Formula & Symmetry & Case & lab value & Theory & Result \\
\hline
hexagonal close-packed nickel & - & spin-polarized, FM & Ni (Fm-3m): volume = 10.94 Å³/atom (293 K, diffraction) & DFT (PBEsol) & atomic volume 10.5 Å³ per atom \\
ordered PtGe$_{0.25}$Si$_{0.75}$ & Pm, no. 6 & - & - & DFT (PBE) & calculated energy gap 0.00 eV \\